Simulation summary

Within r2SCAN, Nb5Al2C3 [R-3m] is found to have an E_f of -0.62 eV/atom.

Tl₃SiTe₃ [P-1] was studied in r2SCAN, where its E_f equals -0.34 eV/atom.

Within r²SCAN+U, KGe₂V₃O₉ [P6₃/mmc] is found to have an E_f of -2.28 eV/atom.

Within r2SCAN, Ni₇Ca₂ [R-3m] is found to have an E_f of -0.10 eV/atom.

Within r2SCAN, Mn2Pd5Cu [I4/mmm] is found to have an E_f of -0.35 eV/atom.

Ba3V2O7 [I4/mmm] was studied in r2SCAN, where its E_f equals -2.97 eV/atom.

Within r2SCAN, Ag2SiSe3 [P21/c] is found to have an E_f of -0.34 eV/atom.

Within r2SCAN, ZnAg₂GeS₄ [Pc] is found to have an E_f of -0.49 eV/atom. Experiment gives ZnAg2GeS4 (phase not stated) a formation enthalpy of -0.582 eV/atom (298.15 K, from equilibrium with GeS, GeS2 and ZnS, extrapolated from about 500 K, EMF of galvanic cells).

Y₂O₄ [C2/m] was studied in r²SCANh, where its E_f equals -3.24 eV/atom.

Within r²SCAN+rVV10, Ge2SeS [Pmc21] is found to have an E_f of -0.24 eV/atom.

Fe13Co3 [Pm-3m] was studied in r2SCAN, where its E_f equals -0.09 eV/atom.

Be₂Pt₃Na [P4/mmm] was studied in r2SCAN, where its E_f equals -0.60 eV/atom.

Within r2SCAN, La3SbN2 [Cmcm] is found to have an E_f of -1.50 eV/atom.

LaAuO2 [R-3m] was studied in HSE06, where its E_f equals -2.26 eV/atom.

Within r2SCAN, La₃CS₂ [Fddd] is found to have an E_f of -1.73 eV/atom.

Within HSE06+D3, trigonal indium sulfide [P-3m1] is found to have an E_f of -0.69 eV/atom. When In2S3 (I41/amd) is measured, the formation enthalpy is -82.8 kcal/mol, or -0.718 eV/atom (Knudsen mass spectrometry).

Within r²SCAN+U, TiNiLiO₄ [Imma] is found to have an E_f of -2.26 eV/atom.

barium digermanide [Pnma] was studied in r2SCAN, where its E_f equals -0.63 eV/atom.

Within HSE06, AlBaSi₅O₂N₇ [P1] is found to have an E_f of -1.66 eV/atom.

Within r2SCAN, Co4Pt5 [I4/mmm] is found to have an E_f of -0.10 eV/atom.

NiThGe₃ [P2/m] was studied in r2SCAN, where its E_f equals -0.58 eV/atom.

Within r2SCAN, In₂PbK₂O₆ [C2/m] is found to have an E_f of -1.63 eV/atom.

Rb2N2Cl [C2/m] was studied in vdW-DF3-opt2, where its E_f equals -0.99 eV/atom.

Pd₂CaAs [Pnma] was studied in r2SCAN, where its E_f equals -0.87 eV/atom.

Within r2SCAN, Mn₄ThY₃Si₄ [P4mm] is found to have an E_f of -0.64 eV/atom.

ZnCu₂O₄ [I4₁/amd] was studied in r²SCAN+U, where its E_f equals -0.88 eV/atom.

Within r²SCAN+rVV10, CdI2-type tin diselenide is found to have an E_f of -0.44 eV/atom. As measured, it has a formation enthalpy of -125 kJ/mol (298 K).

Within r²SCAN0, Y2Ge2O7 [P43212] is found to have an E_f of -2.90 eV/atom.

Within r2SCAN, Gd2S3-type yttrium oxide is found to have an E_f of -3.77 eV/atom. In experiments on Y2O3 (cubic, Ia-3), the formation enthalpy is -1905 kJ/mol (thermochemical tables).

Within r²SCAN+U, corundum-type indium oxide [R-3c] is found to have an E_f of -1.92 eV/atom. Measurements on it find a formation enthalpy of -925.92 kJ/mol, or -1.9193 eV/atom (α, 298 K).

Au₃LaSi₂ [C2/m] was studied in r2SCAN, where its E_f equals -0.56 eV/atom.

Within r2SCAN, Heusler Zn₂AuAg is found to have an E_f of -0.16 eV/atom.